DFT results

Calculations on fluorite TiO2 (Fm-3m) with PBEsol (remark: without LO-TO splitting) yield a highest zone-center phonon of 580 cm⁻¹. When TiO2 (rutile, P42/mnm) is measured, the highest zone-centre phonon is 826 cm⁻¹ (single crystal, B2g mode). Calculations on tetragonal PtS (-1.5% strain applied along the [001] axis) with r2SCAN yield a calculated smallest direct gap of 0.790 eV. Experiment gives unstrained PtS (tetragonal, B17, P42/mmc) an optical gap of 0.8 eV (polycrystal). With PBEsol, we obtain for trigonal InScN2 (P3m1) a volume of 14.8 Å³ per atom. With EAM (force field), we obtain for rhombohedral Ti3Mo3Al2 (R32) an elastic constant C44 of 76.31 GPa, a Poisson's ratio (Hill average) of 0.326, a longitudinal speed of sound in a polycrystal of 6.155 km/s, a transverse speed of sound in a polycrystal of 3.129 km/s and an elastic Debye temperature of 404.4 K. Calculations on tetragonal LaOCl (P4/nmm) (external pressure of 4.5 GPa) with HSE06@PBE yield a calculated band gap of 5.87 eV. Calculations on tetragonal MgZn2O3 (I-4m2) with HSE06@PBE yield a calculated band gap of 3.24 eV. Measurements on MgZn2O3 (alloy, P63mc) find a band gap of 3.99 eV (film, optical transmission). With PBEsol, we obtain for fluorite-type AuIn2 a formation energy of -0.25 eV per atom. In experiments on AuIn2 (Fm-3m), the formation enthalpy is -18 kcal/mol (298.15 K). Calculations on D022 NbAl3 with rev-vdW-DF2 yield a volume of 16.0 Å³ per atom.